Computed values

According to r2SCAN meta-GGA, NaAgBr2 (space group R-3m) has an enthalpy of formation of -1.12 eV atom⁻¹.
At the HSE06 hybrid DFT level, Li2SrGeO4 (space group I-42m, #121) shows an enthalpy of formation of -2.31 eV atom⁻¹.
According to r2SCAN+rVV10, Zr4N5 (space group C2/m, #12) has an enthalpy of formation of -1.91 eV atom⁻¹.
According to r2SCAN meta-GGA, NaPdAg6 (space group Fm-3m, #225) has an enthalpy of formation of -0.03 eV atom⁻¹.
According to r2SCAN meta-GGA, Li4CuBeSi2 (space group P-6m2, #187) has an enthalpy of formation of -0.23 eV atom⁻¹.
At the r2SCAN meta-GGA level, TcOs3 (space group P63/mmc, #194) shows an enthalpy of formation of -0.08 eV atom⁻¹.
According to r2SCAN meta-GGA, Mg3N (space group P63/mmc, #194) has an enthalpy of formation of -0.47 eV atom⁻¹.
According to optB86b-vdW, SnO (space group Pca21, #29) has an enthalpy of formation of -1.39 eV atom⁻¹. In experiments on SnO (P4/nmm), the formation enthalpy is -285.8 kJ/mol (298 K, Barin thermochemical tables).
According to r2SCAN meta-GGA, AgInGeS4 (space group I-4, #82) has an enthalpy of formation of -0.50 eV atom⁻¹.
According to HSE06 hybrid DFT, SrScSiH (space group P-6m2, #187) has an enthalpy of formation of -0.50 eV atom⁻¹.
According to r2SCAN+rVV10, CaHBr (space group R-3m, #166) has an enthalpy of formation of -1.45 eV atom⁻¹.
According to r2SCAN meta-GGA, MgTeO4 (space group Cmmm) has an enthalpy of formation of -1.75 eV atom⁻¹.
At the r2SCAN meta-GGA level, MgB2O4 (space group C2/c, #15) shows an enthalpy of formation of -2.73 eV atom⁻¹.
At the r2SCAN+rVV10 level, Li2HgGeTe4 (space group I-42m) shows an enthalpy of formation of -0.40 eV atom⁻¹.
At the r2SCAN meta-GGA level, ThSiS (space group I4/mmm, #139) shows an enthalpy of formation of -1.50 eV atom⁻¹.
According to r2SCAN+rVV10, Zn3Te (space group P4/mmm, #123) has an enthalpy of formation of 0.23 eV atom⁻¹.